When Ag7Co2SbSn2 (P-3m1, No. 164) (at 12 GPa) is calculated with GGA-PBEsol, the unit-cell parameter a is 4.435 Å, the cell length c is 10.95 Å, the theoretical density is 10.97 g/cm3, the nearest-neighbor distance averaged over all atoms is 2.676 Å and the mean distance d_avg of the 8 nearest atoms from the Co site is 2.700 Å.
We ran r²SCAN on Ag3Ba2MgSn4 (P-4m2, No. 115) and found that its unit-cell parameter a is 4.769 Å, its cell length c is 12.02 Å, its theoretical density is 6.666 g/cm3 and its nearest-neighbor distance averaged over all atoms is 2.995 Å.
When Ir10NbZr (C2/m, No. 12) is calculated with r²SCAN, the unit-cell parameter a is 7.804 Å, the unit-cell parameter b is 7.798 Å, the cell length c is 6.185 Å, the theoretical density is 19.59 g/cm3, the nearest-neighbor distance averaged over all atoms is 2.717 Å and the angle between the a and c axes of the conventional cell is 108.4 °.
When C2H8N4O3 (P21/c, No. 14) (at 2 GPa) is calculated with r2SCAN+D3(BJ), the unit-cell parameter a is 8.709 Å, the unit-cell parameter b is 4.847 Å, the cell length c is 12.36 Å, the theoretical density is 1.732 g/cm3, the nearest-neighbor distance averaged over all atoms is 1.074 Å and the shortest H–neighbor distance in the first coordination shell is 0.980 Å.
We ran GGA-PBEsol on Pd5TeV (P4/mmm, No. 123) (+1.5% uniaxial strain along [001]) and found that its unit-cell parameter a is 3.858 Å, its cell length c is 7.738 Å, its theoretical density is 10.24 g/cm3, its nearest-neighbor distance averaged over all atoms is 2.727 Å, its shortest V–neighbor distance in the first coordination shell is 2.724 Å and its distance from vanadium to the furthest atom in its first coordination sphere is 2.728 Å.
When CmO2 (Fm-3m) (-0.5% biaxial strain in the (111) plane) is calculated with GGA-PBEsol, the unit-cell parameter a is 5.346 Å, the theoretical density is 12.13 g/cm3, the nearest-neighbor distance averaged over all atoms is 2.310 Å, the shortest bond length from curium to its first coordination sphere is 2.310 Å, the longest Cm bond length in the first coordination shell is 2.330 Å and the out-of-plane strain normal to (111) is 0.643 %.
We ran r²SCAN on C3Ti2V2 (R3m, No. 160) (+2% biaxial strain in the (0001) plane) and found that its unit-cell parameter a is 3.070 Å, its cell length c is 28.16 Å, its theoretical density is 5.064 g/cm3, its nearest-neighbor distance averaged over all atoms is 2.066 Å, its shortest Ti–neighbor distance in the first coordination shell is 2.076 Å and its distance from titanium to the furthest atom in its first coordination sphere is 2.272 Å.
As measured, SSiU (P4/nmm) has a = 3.767, c = 8.285 Å (diffraction) and a density of 8.42 g/cm³ (tetragonal, calculated from X-ray cell). We ran GGA-PBEsol on SSiU (P4/nmm, No. 129) and found that its unit-cell parameter a is 3.711 Å, its cell length c is 7.831 Å, its theoretical density is 9.180 g/cm3, its nearest-neighbor distance averaged over all atoms is 2.645 Å, its shortest S–neighbor distance in the first coordination shell is 2.655 Å and its distance from sulfur to the furthest atom in its first coordination sphere is 2.752 Å.
We ran r²SCAN on BaO6PtRu (P312, No. 149) and found that its unit-cell parameter a is 5.278 Å, its cell length c is 5.640 Å, its theoretical density is 6.461 g/cm3 and its nearest-neighbor distance averaged over all atoms is 2.023 Å.
When Ag5Li3 (P4/mmm, No. 123) (at 9 GPa) is calculated with r²SCAN, the unit-cell parameter a is 2.869 Å, the cell length c is 14.53 Å, the theoretical density is 7.776 g/cm3, the nearest-neighbor distance averaged over all atoms is 2.684 Å, the shortest Li–neighbor distance in the first coordination shell is 2.581 Å and the distance from lithium to the furthest atom in its first coordination sphere is 2.869 Å.
Measurements on Cr3Se4 (monoclinic, NiAs-related, C2/m) find a density of 5.818 g/cm³ (X-ray density, X-ray diffraction). We ran GGA-PBEsol on Cr3Se4 (P-1) and found that its unit-cell parameter a is 3.481 Å, its unit-cell parameter b is 6.257 Å, its cell length c is 6.652 Å, its theoretical density is 6.303 g/cm3, its nearest-neighbor distance averaged over all atoms is 2.466 Å and its shortest Cr–neighbor distance in the first coordination shell is 2.437 Å.
We ran r²SCAN on Ag6SnSO8 (I41/amd) (+1% biaxial strain in the (110) plane) and found that its unit-cell parameter a is 7.072 Å, its cell length c is 18.77 Å, its theoretical density is 6.555 g/cm3, its nearest-neighbor distance averaged over all atoms is 1.917 Å, its shortest S–neighbor distance in the first coordination shell is 1.484 Å and its distance from sulfur to the furthest atom in its first coordination sphere is 1.484 Å.
In experiments on GaO6Y3 (Cmc21), a = 8.843, b = 11.098, c = 5.398 Å (powder, 295 K, X-ray diffraction, on the paper's own axes). When GaO6Y3 (Cmc21, No. 36) (-1% biaxial strain in the (001) plane) is calculated with HSE, the unit-cell parameter a is 8.742 Å, the unit-cell parameter b is 10.97 Å, the cell length c is 5.423 Å, the theoretical density is 5.521 g/cm3, the nearest-neighbor distance averaged over all atoms is 2.023 Å and the shortest Y–neighbor distance in the first coordination shell is 2.182 Å.
When CN3Nb3Ti (P3m1, No. 156) (-0.8% biaxial strain in the (0001) plane) is calculated with r²SCAN, the unit-cell parameter a is 3.027 Å, the cell length c is 10.75 Å, the theoretical density is 7.409 g/cm3, the nearest-neighbor distance averaged over all atoms is 2.175 Å, the shortest Ti–neighbor distance in the first coordination shell is 2.093 Å and the distance from titanium to the furthest atom in its first coordination sphere is 2.245 Å.
When BInIr2 (Cmcm, No. 63) (-0.5% uniaxial strain along [010]) is calculated with r²SCAN, the unit-cell parameter a is 2.930 Å, the unit-cell parameter b is 13.04 Å, the cell length c is 5.777 Å, the theoretical density is 15.35 g/cm3, the nearest-neighbor distance averaged over all atoms is 2.361 Å and the shortest In–neighbor distance in the first coordination shell is 2.864 Å.
We ran GGA-PBEsol on Co2Pt2NiAl (C2/m) (+1.5% uniaxial strain along [001]) and found that its unit-cell parameter a is 8.252 Å, its unit-cell parameter b is 3.659 Å, its cell length c is 5.294 Å, its theoretical density is 13.09 g/cm3, its nearest-neighbor distance averaged over all atoms is 2.551 Å and its shortest Al–neighbor distance in the first coordination shell is 2.539 Å.
We ran HSE06+D3 on C4O2Se4 (P21/c, No. 14) (-0.75% biaxial strain in the (010) plane) and found that its unit-cell parameter a is 4.163 Å, its unit-cell parameter b is 12.25 Å, its cell length c is 7.965 Å, its theoretical density is 3.255 g/cm3, its nearest-neighbor distance averaged over all atoms is 1.500 Å and its shortest O–neighbor distance in the first coordination shell is 1.202 Å.
When AgIn5 (I4/mcm) is calculated with r²SCAN, the unit-cell parameter a is 7.187 Å, the cell length c is 11.56 Å, the theoretical density is 7.583 g/cm3, the nearest-neighbor distance averaged over all atoms is 2.979 Å, the shortest Ag–neighbor distance in the first coordination shell is 2.891 Å and the distance from silver to the furthest atom in its first coordination sphere is 3.024 Å.
We ran r²SCAN on Cu8Pd (I4/mmm, No. 139) and found that its unit-cell parameter a is 7.679 Å, its cell length c is 3.633 Å, its theoretical density is 9.530 g/cm3, its nearest-neighbor distance averaged over all atoms is 2.512 Å, its shortest Pd–neighbor distance in the first coordination shell is 2.589 Å and its distance from palladium to the furthest atom in its first coordination sphere is 2.595 Å.
When CSi3Sn4 (Amm2, No. 38) (-1% biaxial strain in the (001) plane) is calculated with r²SCAN, the unit-cell parameter a is 4.030 Å, the unit-cell parameter b is 8.146 Å, the cell length c is 11.71 Å, the theoretical density is 4.936 g/cm3, the nearest-neighbor distance averaged over all atoms is 2.315 Å and the shortest C–neighbor distance in the first coordination shell is 2.243 Å.
When In5Ga3Se8 (P3m1) is calculated with r2SCAN+D3(BJ), the unit-cell parameter a is 3.915 Å, the cell length c is 33.34 Å, the theoretical density is 5.310 g/cm3 and the nearest-neighbor distance averaged over all atoms is 2.569 Å.
When GeSbTe3 (R3m) (+3% biaxial strain in the (0001) plane) is calculated with r2SCAN+rVV10, the unit-cell parameter a is 4.220 Å, the cell length c is 30.16 Å, the theoretical density is 6.182 g/cm3, the nearest-neighbor distance averaged over all atoms is 2.959 Å, the shortest Ge–neighbor distance in the first coordination shell is 2.836 Å and the distance from germanium to the furthest atom in its first coordination sphere is 3.137 Å.
When Sr3Au6Zn3AlGa2 (F222) (-0.5% biaxial strain in the (010) plane) is calculated with r²SCAN, the unit-cell parameter a is 6.155 Å, the unit-cell parameter b is 11.41 Å, the cell length c is 18.35 Å, the theoretical density is 9.316 g/cm3, the nearest-neighbor distance averaged over all atoms is 2.746 Å and the shortest Zn–neighbor distance in the first coordination shell is 2.598 Å.
We ran r²SCAN on Pb3SSn3Te5 (Cm, No. 8) and found that its unit-cell parameter a is 23.73 Å, its unit-cell parameter b is 4.509 Å, its cell length c is 7.802 Å, its theoretical density is 6.915 g/cm3, its nearest-neighbor distance averaged over all atoms is 2.986 Å and its angle between the a and c axes of the conventional cell is 108.5 °.
When Li2CaAg2As2 (R-3m) (-0.75% uniaxial strain along [0001]) is calculated with r²SCAN, the unit-cell parameter a is 4.449 Å, the cell length c is 22.89 Å, the theoretical density is 5.326 g/cm3, the nearest-neighbor distance averaged over all atoms is 2.683 Å, the shortest Ag–neighbor distance in the first coordination shell is 2.602 Å and the distance from silver to the furthest atom in its first coordination sphere is 2.735 Å.
Experiment gives NiO3Ti (hexagonal, R-3) a density of 5 g/cm³ (298 K). When NiO3Ti (R32, No. 155) is calculated with r²SCAN (remark: not the ground state), the unit-cell parameter a is 5.003 Å, the cell length c is 27.64 Å, the theoretical density is 5.141 g/cm3, the nearest-neighbor distance averaged over all atoms is 1.955 Å, the shortest O–neighbor distance in the first coordination shell is 1.932 Å and the distance from oxygen to the furthest atom in its first coordination sphere is 2.135 Å.
We ran r²SCAN on Ba4ZrTaRu2O12 (R-3m) (-0.5% biaxial strain in the (0001) plane) and found that its unit-cell parameter a is 5.851 Å, its cell length c is 28.78 Å, its theoretical density is 7.097 g/cm3, its nearest-neighbor distance averaged over all atoms is 2.171 Å, its shortest Ta–neighbor distance in the first coordination shell is 2.010 Å and its distance from tantalum to the furthest atom in its first coordination sphere is 2.010 Å.
We ran r2SCAN+rVV10 on CoI3 (C2/m, No. 12) (+1.6% uniaxial strain along [010]) and found that its unit-cell parameter a is 6.628 Å, its unit-cell parameter b is 11.69 Å, its cell length c is 6.783 Å, its theoretical density is 5.822 g/cm3, its nearest-neighbor distance averaged over all atoms is 2.594 Å and its shortest I–neighbor distance in the first coordination shell is 2.589 Å.
When AgAuSn4 (I-4m2, No. 119) is calculated with r²SCAN, the unit-cell parameter a is 5.714 Å, the cell length c is 8.915 Å, the theoretical density is 8.895 g/cm3 and the nearest-neighbor distance averaged over all atoms is 2.805 Å.
We ran r²SCAN on Ge2HfTaV2 (P4mm, No. 99) and found that its unit-cell parameter a is 3.628 Å, its cell length c is 7.173 Å, its theoretical density is 10.67 g/cm3 and its nearest-neighbor distance averaged over all atoms is 2.606 Å.
When AsNOTh2 (P3m1, No. 156) is calculated with HSE, the unit-cell parameter a is 4.041 Å, the cell length c is 6.969 Å, the theoretical density is 9.585 g/cm3 and the nearest-neighbor distance averaged over all atoms is 2.498 Å.
We ran r²SCAN on MgPbSe2Sn3Te3 (Amm2, No. 38) (-0.5% biaxial strain in the (001) plane) and found that its unit-cell parameter a is 6.177 Å, its unit-cell parameter b is 6.179 Å, its cell length c is 31.13 Å, its theoretical density is 6.307 g/cm3, its nearest-neighbor distance averaged over all atoms is 2.940 Å and its shortest Sn–neighbor distance in the first coordination shell is 2.826 Å.